First-principles data

According to rSCAN, an atomically thin sheet of GeS (germanium monosulfide) (+3% in-plane biaxial strain) (remark: doubtful: it relaxed to a cell whose proportions differ from the given one's by over 8%; without LO-TO splitting) has a highest Γ-point phonon frequency of 364 cm-1. According to PBEsol, 2H-cuprous aluminate (under 10 GPa) (remark: without LO-TO splitting) has a highest Γ-point phonon frequency of 880 cm-1. When CuAlO2 (delafossite, R-3m) at ambient pressure is measured, the highest zone-centre phonon is 767 cm⁻¹ (powder, Raman spectroscopy). According to r2SCAN+D3(BJ)-ATM, Au2IBr in I41md (remark: without LO-TO splitting) has a highest Γ-point phonon frequency of 222 cm-1. At the PBEsol level, cubic antiperovskite lithium oxychloride (+0.75% biaxial strain parallel to (111)) (remark: without LO-TO splitting) shows a highest Γ-point phonon frequency of 555 cm-1. At the PBEsol level, Rb2VNbO6 in Fm-3m (remark: without LO-TO splitting) shows a highest Γ-point phonon frequency of 786 cm-1. At the PBEsol level, cubic BTO (-0.8% biaxial strain parallel to (001)) (remark: without LO-TO splitting) shows a highest Γ-point phonon frequency of 479 cm-1. Experimentally, unstrained BaTiO3 (P4mm) has a highest zone-centre phonon of 515 cm⁻¹ (single crystal, Raman). At the r2SCAN level, Ga5PAs3Sb in R3m, No. 160 (remark: without LO-TO splitting) shows a highest Γ-point phonon frequency of 356 cm-1. At the EAM (force field) level, W6PtAl in Pm-3, No. 200 (remark: without LO-TO splitting) shows a highest Γ-point phonon frequency of 287 cm-1.